Calculated properties

MACE-MPA-0+D3(BJ) (machine-learned potential) run on WMo3S8 in Imm2 finished: shear modulus (Hill average) = 42.74 GPa, Young's modulus (Hill average) = 107.5 GPa
PET-MAD-S 1.6+D3(BJ) (machine-learned potential) run on InAl2P3 in I-4m2 finished: shear modulus (Hill average) = 40.63 GPa, Young's modulus (Hill average) = 103.6 GPa, elastic constant C11 = 139.5 GPa, elastic constant C12 = 31.59 GPa, elastic constant C13 = 59.04 GPa, elastic constant C33 = 112.4 GPa
rev-vdW-DF2 run on tetragonal SnO finished: shear modulus (Hill average) = 24.39 GPa, Young's modulus (Hill average) = 60.68 GPa, elastic constant C11 = 93.78 GPa, elastic constant C12 = 83.96 GPa, elastic constant C13 = 14.40 GPa
PBE+D3(BJ) run on WSSe in P-3m1 finished: shear modulus (Hill average) = 46.58 GPa, Young's modulus (Hill average) = 111.6 GPa, elastic constant C11 = 226.2 GPa, elastic constant C12 = 43.97 GPa, elastic constant C13 = 11.96 GPa
PET-MAD-S 1.6 (machine-learned potential) run on ordered Pb3P0.5As1.5 in R-3m finished: shear modulus (Hill average) = 4.32 GPa, Young's modulus (Hill average) = 12.49 GPa, elastic constant C11 = 45.39 GPa, elastic constant C12 = 35.88 GPa, elastic constant C13 = 36.94 GPa, elastic constant C33 = 41.52 GPa
PET-OMAD-S (machine-learned potential) run on tetragonal WO3 in P4/nmm finished: shear modulus (Hill average) = 94.80 GPa, Young's modulus (Hill average) = 240.5 GPa, elastic constant C11 = 332.9 GPa, elastic constant C12 = 195.0 GPa, elastic constant C13 = 92.73 GPa, elastic constant C33 = 214.8 GPa
r2SCAN+D3(BJ) run on rock-salt SrSe in Fm-3m finished: shear modulus (Hill average) = 31.02 GPa, Young's modulus (Hill average) = 76.18 GPa, elastic constant C11 = 110.7 GPa, elastic constant C12 = 14.66 GPa, elastic constant C44 = 22.98 GPa
r²SCAN run on ordered In0.5Al0.5Sb in P-4m2 finished: shear modulus (Hill average) = 27.09 GPa, Young's modulus (Hill average) = 68.65 GPa, energy relative to the P3m1 structure = -9.82 meV/atom, Poisson's ratio (Hill average) = 0.267, Vickers hardness (empirical estimate) = 4.091 GPa
MACE-MPA-0 (machine-learned potential) run on CdZn5S5Se in P3m1 finished: shear modulus (Hill average) = 26.87 GPa, Young's modulus (Hill average) = 70.55 GPa, elastic constant C11 = 99.67 GPa, elastic constant C12 = 47.61 GPa, elastic constant C13 = 36.86 GPa, elastic constant C33 = 124.0 GPa
r²SCAN run on InGa2SbAs2 in P3m1 (remark: doubtful: the k-mesh, or the interpolation on it, may be too coarse) finished: shear modulus (Hill average) = 28.46 GPa, Young's modulus (Hill average) = 73.58 GPa, elastic constant C11 = 96.93 GPa, elastic constant C12 = 48.94 GPa, Poisson's ratio (Hill average) = 0.293, Vickers hardness (empirical estimate) = 4.298 GPa
GFN1-xTB (tight binding) run on Co3IrSi4 in R3 finished: shear modulus (Hill average) = 61.95 GPa, Young's modulus (Hill average) = 165.8 GPa, elastic constant C11 = 258.6 GPa, elastic constant C12 = 136.1 GPa, elastic constant C13 = 130.5 GPa, elastic constant C33 = 231.8 GPa
PET-OMat-S (machine-learned potential) run on Co5Ag6Al in P3m1 finished: shear modulus (Hill average) = 34.74 GPa, Young's modulus (Hill average) = 94.72 GPa, elastic constant C11 = 174.2 GPa, elastic constant C12 = 104.1 GPa, elastic constant C13 = 76.20 GPa, elastic constant C33 = 178.6 GPa
SevenNet-0 (machine-learned potential) run on Pb4SSeTe2 in C2/m finished: shear modulus (Hill average) = 19.18 GPa, Young's modulus (Hill average) = 49.81 GPa
GGA-PBEsol run on CaH2 in Fm-3m finished: shear modulus (Hill average) = 32.64 GPa, Young's modulus (Hill average) = 79.33 GPa, elastic constant C11 = 94.78 GPa, elastic constant C12 = 22.30 GPa, elastic constant C44 = 30.43 GPa
MACE-MPA-0 (machine-learned potential) run on Fe7Al2Ga2 in P-6m2 finished: shear modulus (Hill average) = 49.60 GPa, Young's modulus (Hill average) = 132.3 GPa, elastic constant C11 = 235.6 GPa, elastic constant C12 = 140.7 GPa, elastic constant C13 = 48.24 GPa, elastic constant C33 = 253.6 GPa
PET-OMat-S (machine-learned potential) run on FeCu in R-3m finished: shear modulus (Hill average) = 42.07 GPa, Young's modulus (Hill average) = 113.2 GPa, elastic constant C11 = 185.5 GPa, elastic constant C12 = 116.7 GPa, elastic constant C13 = 56.03 GPa, elastic constant C33 = 274.8 GPa
SevenNet-l3i5 (machine-learned potential) run on In3PAs2 in Imm2 finished: shear modulus (Hill average) = 24.77 GPa, Young's modulus (Hill average) = 63.86 GPa, Poisson's ratio (Hill average) = 0.289, Vickers hardness (empirical estimate) = 3.741 GPa, longitudinal speed of sound in a polycrystal = 4.052 km/s, transverse speed of sound in a polycrystal = 2.207 km/s
MACE-MPA-0 (machine-learned potential) run on In2NP in P3m1 finished: shear modulus (Hill average) = 28.81 GPa, Young's modulus (Hill average) = 77.42 GPa, elastic constant C11 = 126.9 GPa, elastic constant C12 = 62.25 GPa, elastic constant C13 = 53.81 GPa, elastic constant C33 = 149.6 GPa
GFN1-xTB (tight binding) run on 3R-WS2 in R3m finished: shear modulus (Hill average) = 38.52 GPa, Young's modulus (Hill average) = 95.81 GPa, elastic constant C11 = 207.3 GPa, elastic constant C12 = 39.98 GPa, elastic constant C13 = 15.40 GPa [lab value: WS2 (P63/mmc): Young's modulus 302.4 GPa (monolayer)]
SevenNet-l3i5 (machine-learned potential) run on CdHgZnS3 in Imm2 finished: shear modulus (Hill average) = 17.00 GPa, Young's modulus (Hill average) = 46.34 GPa, Poisson's ratio (Hill average) = 0.363, longitudinal speed of sound in a polycrystal = 3.826 km/s, transverse speed of sound in a polycrystal = 1.776 km/s, elastic Debye temperature = 205.4 K
Stillinger-Weber (force field) run on ordered HgS0.5Te0.5 in P3m1 finished: shear modulus (Hill average) = 15.94 GPa, Young's modulus (Hill average) = 43.26 GPa, elastic constant C11 = 68.70 GPa, elastic constant C12 = 40.12 GPa, elastic constant C13 = 38.91 GPa, elastic constant C33 = 82.55 GPa
Stillinger-Weber (force field) run on CdS in F-43m, on the lattice of CdSe finished: shear modulus (Hill average) = 36.02 GPa, Young's modulus (Hill average) = 85.14 GPa, elastic constant C11 = 84.87 GPa, elastic constant C12 = 24.45 GPa, elastic constant C44 = 40.51 GPa, Poisson's ratio (Hill average) = 0.182 [lab value: unstrained CdS (P63mc): Young's modulus 45 GPa, Poisson's ratio 0.364 (isotropic average of measured elastic constants); unstrained CdS (hexagonal, P63mc): shear modulus 15 GPa (293 K, polycrystal average from single-crystal data)]
MACE-MPA-0 (machine-learned potential) run on BaSrGa2As2 in Pm finished: shear modulus (Hill average) = 21.38 GPa, Young's modulus (Hill average) = 55.11 GPa
GGA-PBE run on Cs3Bi in Fm-3m finished: shear modulus (Hill average) = 3.90 GPa, Young's modulus (Hill average) = 10.12 GPa, elastic constant C11 = 10.12 GPa, elastic constant C12 = 7.46 GPa, elastic constant C44 = 7.71 GPa
GGA-PBEsol run on rock-salt HfN in Fm-3m (remark: doubtful) finished: shear modulus (Hill average) = 172.6 GPa, elastic constant C11 = 656.1 GPa, Poisson's ratio (Hill average) = 0.254, longitudinal speed of sound in a polycrystal = 6.090 km/s, transverse speed of sound in a polycrystal = 3.496 km/s, elastic Debye temperature = 514.9 K [lab value: shear modulus 202 GPa (cubic), C11 679 GPa (295 K, neutron scattering), Poisson's ratio 0.25 (cubic), Debye temperature 421 K (calorimetric)]
PBE+D3(BJ) run on SbScSe2Te in R3m finished: shear modulus (Hill average) = 26.30 GPa, Young's modulus (Hill average) = 64.87 GPa, elastic constant C11 = 85.73 GPa, elastic constant C12 = 24.07 GPa, elastic constant C13 = 22.58 GPa
GGA-PBEsol run on Lu2CdS4 in Fd-3m finished: shear modulus (Hill average) = 24.51 GPa, Young's modulus (Hill average) = 66.18 GPa, elastic constant C11 = 95.24 GPa, elastic constant C12 = 62.63 GPa, elastic constant C44 = 32.21 GPa, Poisson's ratio (Hill average) = 0.350
LDA run on HfO2 in Fm-3m, with the lattice vectors of CeO2 finished: shear modulus (Hill average) = 55.72 GPa, Young's modulus (Hill average) = 140.5 GPa, elastic constant C11 = 345.4 GPa, elastic constant C12 = -25.68 GPa, elastic constant C44 = 17.15 GPa [lab value: unstrained HfO2 (P21/c): shear modulus 109.2 GPa (powder, sonic resonance at room temperature); unstrained HfO2 (monoclinic, P21/c): Young's modulus 240 GPa (298 K)]
rVV10 run on 6H-CdI2 in P3m1 finished: shear modulus (Hill average) = 8.79 GPa, Young's modulus (Hill average) = 23.08 GPa, energy relative to the R-3m structure = -0.03 meV/atom [lab value: CdI2 (CdI2 type, P-3m1): shear modulus 8.51 GPa (298 K, Hill average from single-crystal constants, Brillouin scattering)]
PET-OMat-S (machine-learned potential) run on C in R-3 finished: shear modulus (Hill average) = 471.6 GPa, Young's modulus (Hill average) = 978.0 GPa, elastic constant C11 = 1058 GPa, elastic constant C12 = 24.53 GPa, elastic constant C13 = 43.75 GPa, elastic constant C33 = 842.3 GPa [lab value: C (Fd-3m): shear modulus 535.1 GPa (single crystal, 0 K); C (diamond, Fd-3m): Young's modulus 1000 GPa]
PET-OMAD-S (machine-learned potential) run on Cd3Mg3S4Se2 in P3m1 finished: shear modulus (Hill average) = 15.78 GPa, Young's modulus (Hill average) = 43.16 GPa, elastic constant C11 = 76.88 GPa, elastic constant C12 = 47.48 GPa, elastic constant C13 = 38.60 GPa, elastic constant C33 = 85.58 GPa
MACE-MPA-0 (machine-learned potential) run on BaAl2HfO6 in P4/mmm finished: shear modulus (Hill average) = 89.82 GPa, Young's modulus (Hill average) = 231.0 GPa, elastic constant C11 = 274.1 GPa, elastic constant C12 = 174.2 GPa, elastic constant C13 = 106.6 GPa, elastic constant C33 = 298.3 GPa